DFT results

[PBEsol] (11-20) PtCaP surface (space group P63/mmc), 8.0 Å film: specific surface energy = 1.33 J/m²
[OFR2] Pd14MgSb (space group P4/mmm), substitutional indium impurity at the palladium site (site 1 of 5), 1 in 28: density of states N(E) averaged over approximately EF ± 0.4 eV = 1.042 states/eV per atom
[HSE06] CaLaPTe (space group R3m), (11-20) surface, 10.8 Å film: calculated minimum vertical band gap = 1.288 eV
[LDA] GaAl2P2As (space group I-4m2): calculated largest energy gap near the Fermi level = 1.383 eV, calculated energy separation between the highest filled and lowest empty states = 1.383 eV
[HSE06] (100) V2InYO8 surface (space group I-4m2), 10.5 Å film: EA = 4.19 eV
[HSE06] CrMoTa4 (space group P4/mmm) (remark: doubtful: it includes the strain energy of another functional's geometry): formation energy per atom = 0.05 eV per atom
[r²SCAN] In4Ga2P3As3 (space group P-4m2), neutral In-on-Ga antisite, 24-atom cell: average nearest-neighbor outward relaxation at the defect site = 0.130 Å, largest host-atom relaxation distance = 0.138 Å
[r2SCAN+rVV10] Co2Mg2Ge (space group P4/mbm): density of states N(E) averaged over approximately EF ± 0.4 eV = 0.552 states/eV per atom, spin polarization near EF = 0.07 %, largest single-site spin moment (m_max) = 0.578 μB
[r²SCAN] (001) NaSO2 surface (space group P2/c), 14.4 Å film (remark: doubtful: it includes the strain energy of another functional's geometry): specific surface energy = 0.52 J/m²
[r2SCAN+D3(BJ)] 1T-hafnium ditelluride, substitutional sodium impurity at the hafnium site, 1 in 9: ΔE_sub = 2.62 eV
[HSE12] TaNi5 (space group Cmmm): density of states N(E) averaged over approximately EF ± 0.4 eV = 0.381 states/eV per atom
[r²SCAN] Sc4CS3 (space group I4/mmm), substitutional chlorine impurity at the sulfur site (site 2 of 2), 1 in 12: ΔE_sub = 1.56 eV
[HSE06] Pt4Zr3Si4 (space group Immm): density of states N(E) averaged over approximately EF ± 0.4 eV = 0.223 states/eV per atom
[r2SCAN+D3(BJ)-ATM+SOC] YAuSi (space group P63mc) (remark: doubtful): V/N = 20.4 Å³ per atom [experiment: volume = 20.03 Å³/atom (diffraction)]
[PBEsol] U4Sb4BiAs3 (space group I-42m): density of states N(E) averaged over approximately EF ± 0.4 eV = 2.068 states/eV per atom, spin polarization near EF = 72.64 %, largest single-site spin moment (m_max) = 1.553 μB, formation energy referenced to the P4/nmm phases of USbBi and USbAs = 15.11 meV atom⁻¹
[PBEsol] IrV2WO8 (space group Imm2), substitutional indium impurity at the vanadium site (site 2 of 2), 1 in 6: density of states N(E) averaged over approximately EF ± 0.4 eV = 0.351 states/eV per atom, spin polarization near EF = 57.50 %, net spin magnetic moment per cell = 5.387 μB, largest single-site spin moment (m_max) = 1.070 μB
[r²SCAN] (100) Ga3Mn2Ti surface (space group Cmmm), 7.6 Å film (remark: doubtful): workfunction = 4.25 eV
[PBEsol] AuCuSn2 (space group P3m1), As substituting for Sn (site 4 of 8), 1 in 24: ΔE_sub = 0.57 eV
[HSE06] CsMg2Hg2As3 (space group Pmmm): calculated energy gap = 0.61 eV
[HSE06] zinc-blende ZnS (space group F-43m), substitutional palladium impurity at the zinc site, 1 in 16: net spin magnetic moment per cell = 2 μB, largest single-site spin moment (m_max) = 0.997 μB
[PBEsol] (110) Fe3Mn surface (space group P4/mmm), 7.8 Å film: mean nearest-neighbour (NN) spacing = 2.383 Å, film thickness t from the outermost nuclear positions = 5.827 Å, shortest interatomic distance = 2.377 Å
[r2SCAN+SOC] TiV2WSi8 (space group P2), neutral V vacancy (10-fold site), 36-atom cell: density of states N(E) averaged over approximately EF ± 0.4 eV = 0.359 states/eV per atom
[HSE06] (110) rutile-type molybdenum dioxide surface, 10.4 Å film: workfunction = 5.47 eV [experiment: MoO2 (monoclinic distorted rutile, P21/c): work function = 5.15 eV (VLEED)]
[MS2] Sr2NiCuAs2 (space group P-6m2) (remark: doubtful): density of states N(E) averaged over approximately EF ± 0.4 eV = 0.360 states/eV per atom